With r2SCAN, we obtain for RbSrRhO3 (C2/m) a maximum spin moment within an atomic sphere of 0.99 μB.

With r²SCAN+rVV10, we obtain for Gd4CCl6 (Pbam) a maximum spin moment within an atomic sphere of 7.07 μB, a splitting between spin-up and spin-down bands averaged over the top 1 eV of filled states of 0.002 eV, an avg. spin splitting (CBM to CBM + 1 eV) of 0.002 eV, a maximum current spin polarization of 8 % and an E(best non-AM order) − E(best AM order) of 0.7 meV per magnetic atom.

With r²SCAN+U, we obtain for Sr2Cu(PO4)2 (C2/m) a maximum spin moment within an atomic sphere of 0.72 μB.

With r2SCAN, we obtain for Na4FeU3N8 (C2/m) a maximum spin moment within an atomic sphere of 3.29 μB.

Calculations on RbCuMnSe2 (I-4m2) with r2SCAN yield a maximum spin moment within an atomic sphere of 4.10 μB.

With r²SCAN+U, we obtain for Sr2MnNbO6 (Pnma) a maximum spin moment within an atomic sphere of 3.29 μB and an E(best non-AM order) − E(best AM order) of -16 meV per magnetic atom.

With r2SCAN, we obtain for Co3Zn2Ga2 (R-3m) a maximum spin moment within an atomic sphere of 1.08 μB.

With r²SCAN+rVV10, we obtain for V3WSe8 (Cm) a maximum spin moment within an atomic sphere of 1.13 μB.

Calculations on HfZr2Mn9 (P3m1) with r2SCAN yield a maximum spin moment within an atomic sphere of 4.04 μB.

Calculations on Ti9Ga2Al (P4/mmm) with r2SCAN yield a maximum spin moment within an atomic sphere of 0.49 μB and an E(best non-AM order) − E(best AM order) of -2.6 meV per magnetic atom.

Calculations on Ba3InIr2O9 (P63/mmc) with r2SCAN yield a maximum spin moment within an atomic sphere of 0.16 μB.

Calculations on CoSb2O3Br2 (P-1) with r²SCAN+U+rVV10 yield a maximum spin moment within an atomic sphere of 2.55 μB.

With r²SCAN+U, we obtain for K2PuBr4Cl2 (C2/m) a maximum spin moment within an atomic sphere of 3.91 μB.

Calculations on FeCuSb (C2/m) with r2SCAN yield a maximum spin moment within an atomic sphere of 2.68 μB. In the lab, FeCuSb (P4/nmm) shows an ordered moment of 1.5 μB (for Fe, neutron powder diffraction).

With r²SCAN+U, we obtain for Sr2NiRhO6 (I4/m) a maximum spin moment within an atomic sphere of 1.66 μB.

Calculations on V3P2 (Pnma) with r2SCAN yield a maximum spin moment within an atomic sphere of 0.49 μB.